When AlB3P4 (P-43m) is calculated with DFT (PBEsol) (remark: without LO-TO splitting), the highest optical phonon frequency at Γ is 698 cm⁻¹.
We ran MACE-MPA-0 (machine-learned potential) on GaB2Sb3 (P3m1) and found that its ΔEf is 0.31 eV/atom.
We ran DFT (r2SCAN) on LiMnRhO4 (Imma) (uniaxially strained by +1% along [100]) and found that its net magnetic moment μ is 0.43 μB/atom.
As measured, ScAlO3 (orthorhombic perovskite, Pnma) has a bulk modulus of 218 GPa (298 K). When ScAlO3 (R-3) (R3-type order, 36% pairs of dissimilar atoms) is calculated with rigid-ion Morse (force field), the bulk modulus is 230 GPa.
When AuAg3 (Cmmm) is calculated with DFT (PBE), the mean density of states in a window of roughly ±0.2 eV centred on EF is 0.269 states/eV per atom.
We ran DFT (PBEsol) on Ta4C3Si (P63/mmc) and found that its lowest Γ-point phonon frequency excluding acoustic modes (imaginary reported as negative) is 51.65 cm⁻¹.
When TiSiC2 (P63mc) is calculated with DFT (PBE) (remark: doubtful: it includes the strain energy of another functional's geometry), the ΔEf is -0.11 eV/atom.
Experimentally, PbZrO3 (Amm2) has a volume of 14.36 Å³/atom (diffraction). We ran vdW-DF-cx on PbZrO3 (Amm2) and found that its atomic volume is 14.5 Å³/atom.
In experiments on RuAl (Pm-3m), the volume is 13.39 Å³/atom (diffraction). We ran DFT-LDA on CsCl-type RuAl and found that its atomic volume is 12.9 Å³/atom.
We ran MACE-MPA-0 (machine-learned potential) on Sc2AlN3 (P-3m1) (uniaxially strained by +2% along [1-100]) and found that its lowest Γ-point phonon frequency excluding acoustic modes (imaginary reported as negative) is 163.6 cm⁻¹.
When Mg3ZnO4 (Pm-3m) is calculated with DFT-LDA (remark: doubtful; without LO-TO splitting), the highest optical phonon frequency at Γ is 526 cm⁻¹.
When GaAlB2As4 (Pmm2) is calculated with DFT (PBEsol), the mean density of states in a window of roughly ±0.2 eV centred on EF is 0.307 states/eV per atom.
We ran DFT (PBEsol) on an isolated sheet of NaBiCl4 (biaxial strain ε∥ = +1%) and found that its valence band maximum below the vacuum level is 7.48 eV.
In the lab, unstrained SiC (cubic, F-43m) shows a smallest direct gap of 6.0 eV (300 K). We ran GW (G₀W₀@PBEsol) on 2H-SiC (biaxially strained by -1.5% in the (10-10) plane) and found that its calculated Eg (direct) is 4.926 eV.
We ran PET-MAD-S 1.6 (machine-learned potential) on ZnAg2Sn (Fm-3m) (remark: without LO-TO splitting) and found that its highest optical phonon frequency at Γ is 112 cm⁻¹.
When Sb2AlP2As (P3m1) (on the lattice of In2AlP2As) is calculated with DFT (PBEsol), the mean density of states in a window of roughly ±0.2 eV centred on EF is 0.381 states/eV per atom.